At the r2SCAN+rVV10 level, tetragonal NiCaCN (P4/nmm, tetragonal) shows a ΔH_f of -0.64 eV/atom.

According to r2SCAN+D4, a neutral Sb vacancy (8-fold site) in Rb6AlSb3 (P21/m) (40-atom cell, from the pure elements) (remark: doubtful: it includes the strain energy of another functional's geometry) has an E_form of 2.83 eV.

According to HSE12s, substitutional W on the Ni site (W_Ni) in cubic NiSi2 (Fm-3m, cubic) (sublattice concentration 1/16) (remark: doubtful) has an average DOS within approximately ±0.4 eV of the Fermi level of 0.230 states/eV per atom.

According to DFT (LDA), hexagonal TiMoTe4 (P-6m2, hexagonal) has an average DOS within approximately ±0.4 eV of the Fermi level of 0.435 states/eV per atom.

At the DFT-r2SCAN level, rhombohedral Rh6Ta7 (10-11) (R-3m, rhombohedral) (4.4 Å slab) shows a work function of 4.19 eV.

According to rVV10, substitutional As on the N site (As_N) in monoclinic CuH6N2Br (C2/c, monoclinic) (sublattice concentration 1/12) has a calculated largest E_g near the Fermi energy of 1.983 eV and a calculated energy gap between occupied and unoccupied states of 1.983 eV.

According to PET-OMat-S (machine-learned potential), SrMgPd2Ga (I-4m2) (remark: without LO-TO splitting) has an ω_max(Γ) of 251 cm⁻¹.

According to DFT-r2SCAN, a neutral Zr-on-Sb antisite (Zr_Sb) (9-fold site) in tetragonal GaZr2Sb3 (P-4m2, tetragonal) (24-atom supercell, elemental reference states) has an E_form of 2.57 eV.

At the optPBE-vdW level, hexagonal Pd3NiCo12 (P-6m2, hexagonal) shows a total magnetic moment per atom of 1.30 μB per atom.

According to r2SCAN+rVV10, Zr4C2O (C2/m) has a mean atomic volume of 14.4 Å³/atom.

At the vdW-DF2 level, a neutral Hf-on-Ta antisite (Hf_Ta) in a sheet of TaHf2Se6 (cell size N_atoms = 36) shows an average DOS within approximately ±0.4 eV of the Fermi level of 0.355 states/eV per atom.

At the SCAN level, the neutral Rh self-interstitial (Rh_i) in tetragonal Rh3RuCa2Si4 (P-4m2, tetragonal) (cell size N_atoms = 30) shows an average DOS within approximately ±0.4 eV of the Fermi level of 0.365 states/eV per atom.

At the DFT-HSE06 level, the (100) surface of Mn3P (I-4) (8.8 Å film) shows an average DOS within approximately ±0.2 eV of the Fermi level of 0.298 states/eV per atom, a spin polarization near the Fermi level of -20.08 % and a highest spin magnetic moment among all atomic sites of 3.981 Bohr magnetons.

According to PET-MAD-S 1.6 (machine-learned potential), monoclinic BiSc3S6 (P21/m, monoclinic) has a bulk modulus of 69 GPa.

According to DFT-HSE06, substitutional Ta on the Zr site (Ta_Zr) in tetragonal ZrF4 (I41/amd, tetragonal) (sublattice concentration 1/8) has an a-axis lattice constant of 6.517 Å, a c lattice constant of 5.752 Å, a mean dopant–neighbour distance over the 8 closest atoms of 2.085 Å and a change in average atomic volume of -0.693 %.

At the DFT-r2SCAN level, substitutional Y on the Pt site (Y_Pt) in L10 PtCo (P4/mmm, tetragonal) (sublattice concentration 1/16) shows an a-axis lattice constant of 2.716 Å, a c lattice constant of 3.716 Å, a mean dopant–neighbour distance over the 12 closest atoms of 2.807 Å and a change in average atomic volume of 2.733 %.

At the DFT-r2SCAN level, the (100) surface of Ga5P2As2Sb (C2) (13.4 Å film) shows a calculated minimum vertical band gap of 1.339 eV.

At the TASK level, orthorhombic MgGeN2 (Pna21) shows a calculated bandgap energy of 4.37 eV. In the lab, MgGeN2 (Pna21) shows a band gap of 4.28 eV (film, optical transmittance).

According to TM, monoclinic PdFe5 (P2/m, monoclinic) has an average DOS within approximately ±0.4 eV of the Fermi level of 0.778 states/eV per atom, a spin polarization near the Fermi level of -50.99 % and a highest spin magnetic moment among all atomic sites of 2.905 Bohr magnetons.

According to DFT-HSE06, substitutional Li on the Pb site (Li_Pb) (site 1 of 2) in orthorhombic Pb3O4 (Pbam, orthorhombic) (sublattice concentration 1/12) has a calculated largest E_g near the Fermi energy of 1.082 eV and a calculated energy gap between occupied and unoccupied states of 0.000 eV. Experimentally, undoped Pb3O4 (red lead, P42/mbc) has a band gap of 2.25 eV.

According to DFT-r2SCAN, substitutional Cr on the Si site (Cr_Si) in epsilon-FeSi-type NiSi (sublattice concentration 1/16) has an average DOS within approximately ±0.4 eV of the Fermi level of 0.322 states/eV per atom, a spin polarization near the Fermi level of -0.88 %, a total magnetization of the cell of 4.249 Bohr magnetons and a highest spin magnetic moment among all atomic sites of 3.340 Bohr magnetons.

According to DFT-r2SCAN, trigonal GaInNi4Zr2 (11-20) (P-3m1, trigonal) (10.4 Å slab) has a work function of 4.36 eV.

At the rev-vdW-DF2 level, a neutral O interstitial defect (O_i) in hexagonal Ta2Se3Te (P-6m2, hexagonal) (36-atom supercell, elemental reference states) (remark: doubtful: the cells may differ in a second way, such as a distortion that only some of them made, so their differences needn't come from the stated change) shows an E_form of -2.63 eV.

At the DFT (LDA) level, RuNiAl12 (Amm2) shows an average DOS within approximately ±0.4 eV of the Fermi level of 0.406 states/eV per atom.